First-principles data

When Bi substituting for Si in Ca5AuSi2 (Fmmm) (1 in 8) is calculated with PBEsol, the unit cell dimension a is 10.69 angstrom, the lattice parameter b is 10.71 angstrom, the unit-cell parameter c is 14.99 angstrom, the mean separation between the doped site and its nearest neighbour (NN) is 2.697 angstrom and the lattice volume change on a per-atom basis is 1.843 %. We ran PBEsol on cubic cobalt diselenide (No. 205) and found that its average volume per atom is 15.7 Å³/atom. Experimentally, it has a volume of 16.76 Å³/atom (diffraction). We ran r2SCAN on the (11-20) surface of W4Mo3 (R3m) (11.1 Å film) and found that its work function is 4.67 eV. We ran HSE06 on the (10-10) surface of Mg6In2Ga (P-62m) (20.8 Å film) and found that its work function is 3.94 eV. We ran AM05 on the (110) face of intermetallic Sc2PdAg (No. 225) (thickness t = 7.0 Å) and found that its E_surf is 1.37 J m⁻². We ran mBJ on a Nb dopant on a Zn site (Nb_Zn) in zinc oxide (ZnO) (site fraction 1/18) (remark: doubtful: the moment doesn't fit the electron count, so bands are partly filled on this k-mesh) and found that its total spin moment per cell is 2.02 μ_B and its maximum local spin moment is 1.795 μ_B. When the neutral Sc vacancy (V_Sc) (site 3 of 3) in yttrium scandium indium nitride YSc3In2N6 (No. 5) (36-atom supercell) is calculated with mBEEF, the total spin moment per cell is 3 μ_B and the maximum local spin moment is 0.372 μ_B. We ran r2SCAN on the (10-10) face of intermetallic Ca2Mg6Y (No. 191) (thickness t = 7.9 Å) (remark: doubtful) and found that its mean density of states in a window of roughly ±0.2 eV centred on EF is 1.010 states/eV per atom.